First-principles data

ordered Sn₀.₃₁₂₅Ge₀.₆₈₇₅ [#6], +0.8% biaxial strain parallel to (001) by DFT (PBEsol) → volume 27 Å³ per atom
PrH3O3 [P63/m] by r2SCAN meta-GGA → largest spin moment on one atom 1.840 μB
InGaPSb [#156] by DFT (PBEsol) → density of states within about 0.2 eV of the Fermi level 0.176 states/eV per atom
ScInSi₂O₇ [#5] by MACE-MPA-0 (machine-learned potential) → volume 12 Å³ per atom
Li₈SiGeO₈ [#38], uniaxial strain ε = -0.5% along [010] by HSE06 hybrid DFT → calculated band gap 6.4 eV
TaW3Si8 [I4/mmm], +3% uniaxial strain along [001] by DFT (PBE) → mean transverse strain -0.548 %
ordered CoGe₀.₂₅Si₀.₇₅ [#146], -2.25% biaxial strain parallel to (0001) by DFT (PBE) → volume 11 Å³ per atom
TaWN₂ [#123] by DFT (PBE) (remark: doubtful: it includes the strain energy of another functional's geometry) → formation energy -0.3 eV per atom
hexagonal LaH₃O₃ by DFT (PBE) → formation energy -2.0 eV per atom [experimental value: formation enthalpy = -1410 kJ/mol (298.15 K)]
Ti₄MnBi₂ [#140] by DFT (PBE) → lattice constant a 10.54 Å, lattice constant c 5.030 Å [experimental value: a = 10.495, c = 4.986 Å (tetragonal V4SiSb2-type, 300 K, powder X-ray diffraction)]
TiCo₂Al₂ [#107], uniaxial strain ε = -1% along [100] by PET-OMAD-S (machine-learned potential) → energy relative to the unstrained cell 0.766 meV/atom, uniaxial stress, positive in tension -2.026 GPa
Ti2W5 [Fmmm], +2% uniaxial strain along [100] by BLYP → density of states within about 0.2 eV of the Fermi level 0.916 states/eV per atom, energy relative to the unstrained cell 5.375 meV/atom, uniaxial stress, positive in tension 4.995 GPa
ZrAg [#166] by PET-MAD-S 1.6 (machine-learned potential) → shear modulus (Hill average) 12.14 GPa, Young's modulus (Hill average) 34.40 GPa, energy relative to the P4/nmm structure 284.7 meV/atom, Poisson's ratio (Hill average) 0.417, longitudinal speed of sound in a polycrystal 3.240 km/s, transverse speed of sound in a polycrystal 1.224 km/s
GaAlBi2 [P3m1] by r2SCAN meta-GGA → volume 32 Å³ per atom
InTaO₄ [#65], -2% biaxial strain parallel to (100) by DFT (PBE) → static dielectric constant 33
Au₅HI₄ [#139] by rVV10 → formation energy 0.0 eV per atom
D022 VNi₃ by DFT (PBEsol) → density of states within about 0.2 eV of the Fermi level 0.659 states/eV per atom, mean Fermi velocity 2.744 10⁵ m/s
Nb₄CN₃ [#65] by DFT (PBE) → density of states within about 0.2 eV of the Fermi level 0.410 states/eV per atom
CaCuSnO₄ [#107], under 1.5 GPa pressure by DFT (PBEsol) → lattice constant a 3.756 Å, lattice constant c 11.43 Å, density 5.896 g/cm³, mean distance to the nearest neighbour 2.038 Å, shortest distance from O to its first shell of neighbours 1.883 Å, longest distance from O to its first shell of neighbours 2.293 Å
ordered Hf₀.₂₅Ti₀.₇₅O₂ [#65], +1% biaxial strain parallel to (001) by DFT-LDA → calculated smallest direct gap 2.042 eV
SrCaSn₂O₆ [#123] by MACE-MPA-0 (machine-learned potential) → shear modulus (Hill average) 82.60 GPa, Young's modulus (Hill average) 208.4 GPa, elastic constant C11 279.7 GPa, elastic constant C12 79.65 GPa, elastic constant C13 77.45 GPa, elastic constant C33 282.8 GPa
SrMg₂In [#123] by PET-MAD-S 1.6 (machine-learned potential) (remark: doubtful: it relaxed to a cell whose proportions differ from the given one's by over 8%) → volume 29 Å³ per atom
GaAl6P7 [I-4m2] by DFT (PBEsol) → volume 20 Å³ per atom
ScGaAlN₃ [#156], [11̄00], [112̄0] shear strain component = +5.4% by GLLB-SC → mean electron effective mass 0.53 electron masses
SnSe [#131], constrained to the PtSe lattice by DFT (PBEsol) → mean Fermi velocity 6.604 10⁵ m/s, elastic constant C11 74.91 GPa, elastic constant C12 183.7 GPa, elastic constant C13 219.2 GPa, elastic constant C33 308.9 GPa, elastic constant C44 -88.12 GPa
SrHfP₂ [#166], under 2 GPa pressure by DFT-LDA → volume 21 Å³ per atom
GeS, sheet by HSE06 hybrid DFT → calculated smallest direct gap 2.644 eV
MgCuNF [#156] by DFT (PBEsol) → formation energy -0.7 eV per atom
W4S5Te3 [Pm], at 3 GPa by HSE06@PBE (remark: doubtful: the step to a band edge, which was taken from another method's bands, may not hold here) → calculated band gap 0.8 eV
Ga₄TeSeS₂ [#42] by DFT (PBEsol) → volume 23 Å³ per atom
Ga₃AsP₂O₁₂ [#5], +1.6% biaxial strain parallel to (100) by r2SCAN meta-GGA → lattice constant a 8.525 Å, lattice constant b 4.974 Å, lattice constant c 11.38 Å, density 3.703 g/cm³, mean distance to the nearest neighbour 1.624 Å, shortest distance from O to its first shell of neighbours 1.535 Å
In₂NSb [#115] by PET-MAD-S 1.6 (machine-learned potential) (remark: without LO-TO splitting) → highest zone-center phonon frequency 404 cm⁻¹